Calculated properties

compound; space group; system; functional; remark; volume per atom [Å^3/atom]; experiment
AuGaOS; P21/c; -; MACE-MPA-0+D3(BJ) (machine-learned potential); -; 17.6; -
C5H10N10O2; P-1; at 1 GPa; HSE06+D3; -; 9.6; C5H10N10O2 (P-1) at ambient pressure: volume 10.41 Å³/atom (100 K, diffraction)
Ag3 As2 Na3; No. 166; ε_[1-100] = +1.2%, uniaxial; r²SCAN; -; 23.2; -
Co5 Zr1; No. 216; -; EAM (force field); -; 12.6; -
C38H40Cl6N6O2S2; No. 2; pressurized to 1 GPa; rVV10; -; 9.9; C38H40Cl6N6O2S2 (P-1) at ambient pressure: volume 11.05 Å³/atom (173 K, diffraction)
Au1 Cu1 Zn2; No. 59; -0.8% biaxial strain parallel to (001); HSE; -; 14.4; unstrained Au1 Cu1 Zn2 (Fm-3m): volume 14.38 Å³/atom (diffraction)
Rh4 Si6 Y1; No. 121; -; r²SCAN; -; 16.1; -
Au1 Cu1 Fe2 O4; No. 187; +1.2% biaxial strain parallel to (0001); GGA-PBEsol; doubtful: it relaxed to a cell whose proportions differ from the given one's by over 8%; 10.4; -
delafossite YCuO2; No. 166; +2% biaxial strain parallel to (0001); GGA-PBEsol; -; 15.4; -
Cu2 Ge1 Mg1 Se4; No. 121; -; r²SCAN; -; 22.6; -
AuBi; Pmma; -; r²SCAN+D3(BJ); -; 24.4; -
tetragonal Cr2B; -; pressurized to 1.5 GPa; HSE; -; 9.0; Cr2B (I4/mcm) at ambient pressure: volume 9.67 Å³/atom (diffraction)
C1 Er3 Gd2 Si3; No. 193; -; PBE+U; -; 22.1; -
Ni4 S1; No. 114; -; GGA-PBEsol; -; 10.7; -
Al1 Co1 Cu1; No. 216; -; SOGGA; -; 13.5; -
Cu2 F6 Ti1; No. 162; -; GGA-PBEsol; -; 11.7; -
L10 FePt; No. 123; -; DFT-LDA; -; 13.0; volume 13.80 Å³/atom (diffraction)
Se4 Sn3 Te2 Zn3; No. 156; -; GGA-PBEsol; -; 30.6; -
PdNiCuIn; Pmmm; -; N12; -; 14.1; -
Cd4S2SeTe; P3m1; -; GGA-PBEsol; -; 27.6; -
As1 Cu2 Ga1 Se4; No. 82; -; r²SCAN; -; 23.1; -
Cl1 F1 Na1; No. 139; -; HSE; -; 17.8; -
TiAl3-type VPt3; -; ferromagnetic (001) planes stacked antiferromagnetically; GGA-PBEsol; -; 14.4; VPt3 (I4/mmm): volume 14.58 Å³/atom (diffraction)
Sn3As4; P-43m; at 3 GPa; MACE-MPA-0+D3(BJ) (machine-learned potential); -; 26.1; -